crystal & symmetry & theory & result & experimental value \\
\hline
NaCrF4 & P-42_1m & DFT (r2SCAN) & net moment 0.0 μB/atom & - \\
ZnGaBS4 & I-4 & r²SCANh & volume 18 Å³/atom & - \\
Pb2(BO3)I & P321 & DFT (PBE) & energy of formation -1.6 eV/atom & - \\
Bi2AlSe2BrCl4 & P-1 & hybrid DFT (HSE06) & theoretical band gap 1.8 eV & - \\
SmMo2Si2C & P4/mmm & DFT (r2SCAN) & energy of formation -0.5 eV/atom & - \\
Mg3SiS4I2 & C2 & DFT (r2SCAN) & net moment 0.0 μB/atom & - \\
Li2Pd2O3 & P-1 & DFT (r2SCAN) & density 5.80 g/cm³; cohesive energy 4.00 eV/atom & - \\
barium calcium carbonate & R3m & DFT (r2SCAN) & net moment 0.0 μB/atom & - \\
KPa(BO3)2 & R-3 & r²SCAN+rVV10 & energy of formation -3.0 eV/atom & - \\
Sr2CuNiO4 & P4/mmm & DFT (r2SCAN) & largest atomic moment 0.51 μB; magnetisation 0.00 T & - \\
Rb2Ac2SeS3 & R3m & G₀W₀@r²SCAN & theoretical excess of the least direct gap over the band gap by G0W0, before the exciton 0.21 eV & - \\
KCuRu2O6 & C2/m & r²SCAN+rVV10 & largest atomic moment 0.63 μB; magnetisation 0.00 T; size of the spin polarisation at Fermi level 0.0 %; lead of parallel spins over the best other order -9 meV per magnetic atom & - \\
Ni2Ag15O3 & P-3m1 & DFT (PBEsol) & volume 15 Å³/atom & - \\
barium hydride nitride & R-3m & r²SCAN+rVV10 & volume 24 Å³/atom & volume = 23.97 Å³/atom (293 K, diffraction) \\
LuCrSe3 & R3c & r²SCAN+rVV10 & density 6.68 g/cm³; energy above competing phases 105 meV/atom; cohesive energy 4.65 eV/atom & - \\
NaPtAs & P4/nmm & DFT (r2SCAN) & density 7.72 g/cm³; cohesive energy 3.64 eV/atom; states at Fermi level 0.54 per eV per atom & - \\
Hf3Sn2Se8 & R-3m & TASK & theoretical excess of the least direct gap over the band gap in TASK 0.21 eV & - \\
Ba2CoO4 & P2_1/c & PBE0 & largest atomic moment 3.03 μB; magnetisation 0.00 T; lead of parallel spins over the best other order -5 meV per magnetic atom & ordered moment = 2.69 μB (for Co, at 5 K, by neutron diffraction, on a single crystal) \\
trivanadium heptaoxide & P2_1/m & r²SCAN+U & volume 15 Å³/atom & - \\
K2NaSb & P4_2/mmc & r²SCAN+rVV10 & net moment 0.0 μB/atom & - \\
TlBiCdSe3 & R3m & r²SCAN+rVV10 & energy of formation -0.6 eV/atom & - \\
Sc2MnCo3 & R-3m & DFT (PBE) & energy of formation -0.3 eV/atom & - \\
Ca5As2Te & I4/mcm & DFT (PBE) & net moment 0.0 μB/atom & - \\
LiFe3O2F6 & P-421m & r²SCAN+U & density 4.06 g/cm³; energy above competing phases 43 meV/atom & - \\